DFT results

RuIrGeSi (space group #99) was studied in r²SCAN, where its average volume per atom equals 13.5 Å³/atom.
Within PBE+D3, Zn2SSe (space group P-4m2) is found to have an average volume per atom of 21.0 Å³/atom.
In experiments on unstrained GeTe (Fm-3m), the volume is 27.16 Å³/atom (diffraction). alpha-GeTe (+3% biaxial strain in the (11-20) plane) was studied in r²SCAN, where its average volume per atom equals 29.0 Å³/atom.
HfTiCN (space group #156) was studied in r²SCAN, where its average volume per atom equals 11.0 Å³/atom.
When AuAl2 (Fm-3m) at ambient pressure is measured, the volume is 18.00 Å³/atom (diffraction). purple plague (AuAl2) (at 5 GPa) was studied in r²SCAN, where its average volume per atom equals 17.4 Å³/atom.
MgZnO2 (space group P-6m2) (+1% uniaxial strain along [1-100]) was studied in PET-OMat-S (machine-learned potential), where its average volume per atom equals 11.6 Å³/atom.
Within GGA-PBE, Pt2Al3 (space group #164) (+1% uniaxial strain along [0001]) is found to have an average volume per atom of 16.5 Å³/atom.
When ZnS (F-43m) is measured, the volume is 20.51 Å³/atom (diffraction). zinc-blende ZnS was studied in PBE+D4+U, where its average volume per atom equals 19.0 Å³/atom.
Experiment gives Pt2Si (I4/mmm) at ambient pressure a volume of 15.49 Å³/atom (diffraction). Within r²SCAN, Pt2Si (space group #139) (at 7.5 GPa) is found to have an average volume per atom of 15.0 Å³/atom.
La3YS4 (space group #221) was studied in PET-OMAD-S (machine-learned potential), where its average volume per atom equals 23.4 Å³/atom.
In experiments on InI (Cmcm) at ambient pressure, the volume is 37.20 Å³/atom (diffraction). InI (space group #63) (at 4 GPa) was studied in DFT-LDA, where its average volume per atom equals 29.3 Å³/atom.
Experimentally, unstrained NiSi3P4 (I-42m) has a volume of 17.22 Å³/atom (diffraction). NiSi3P4 (space group I-42m) (+2% biaxial strain in the (001) plane) was studied in PET-MAD-S 1.6+D3(BJ) (machine-learned potential), where its average volume per atom equals 17.3 Å³/atom.
D03 Cu3Al was studied in GGA-PBE, where its average volume per atom equals 12.6 Å³/atom.
As measured, unstrained RuO2 (P42/mnm) has a volume of 10.46 Å³/atom (diffraction). Within GFN1-xTB (tight binding), RuO2 (space group P42/mnm) (+1.5% uniaxial strain along [110]) is found to have an average volume per atom of 10.6 Å³/atom.
When unstrained LuAu (Pm-3m) is measured, the volume is 21.35 Å³/atom (diffraction). Within CHGNet 0.3.0 (machine-learned potential), B2 LuAu (-1.5% biaxial strain in the (001) plane) is found to have an average volume per atom of 21.9 Å³/atom.
In experiments on NaNCO (R3m), the volume is 13.93 Å³/atom (diffraction). NaNCO (space group #160) was studied in DFT-LDA, where its average volume per atom equals 13.0 Å³/atom.